Compound & Space group & Method & Remark & Result & lab value \\
\hline
yellow-phase cesium lead iodide & - & r²SCAN+D4 & - & unit-cell edge length a 10.564 angstrom; lattice parameter b 4.820 angstrom; unit-cell edge length c 17.894 angstrom & a = 10.434, b = 4.79, c = 17.761 Å (293 K, diffraction, on the paper's own axes) \\
Na$_{3}$Li(SO$_{4}$)$_{2}$·6H$_{2}$O & R3c & revPBE+D3 & - & elastic tensor component C$_{33}$ 55.1 GPa; elastic tensor component C$_{44}$ 14.5 GPa; elastic tensor component C$_{66}$ 16.4 GPa & - \\
cubic cobalt(II) oxide & Fm-3m & r²SCAN & - & Co spin magnetic moment m$_{s}$ 2.51 μB & ordered moment 3.8 μB (for Co, bulk) \\
Ba3Ho2P4S16 & Pbcn & PBE & - & unit-cell edge length a 19.396 angstrom; lattice parameter b 10.417 angstrom; unit-cell edge length c 12.755 angstrom & a = 19.088, b = 10.248, c = 12.565 Å (293 K, diffraction, on the paper's own axes) \\
chalcopyrite copper gallium sulfide & - & r²SCAN & - & high-frequency dielectric constant ε$_{∞}$ 7.37 & electronic permittivity 6.15 (chalcopyrite) \\
kagome CsTi$_{3}$Bi$_{5}$ & - & BEEF-vdW & - & total magnetic moment per atom 0.00 μB per atom & - \\
Cu2O(SO4) & C2/m & HSE06+D3 & - & formation energy -1.06 eV per atom & formation enthalpy -917 kJ/mol (powder, 298.15 K, HCl solution calorimetry) \\
wolframite-type manganese molybdate & - & PBE+U & in its own antiferromagnetic order & total magnetic moment per atom 0.00 μB per atom & - \\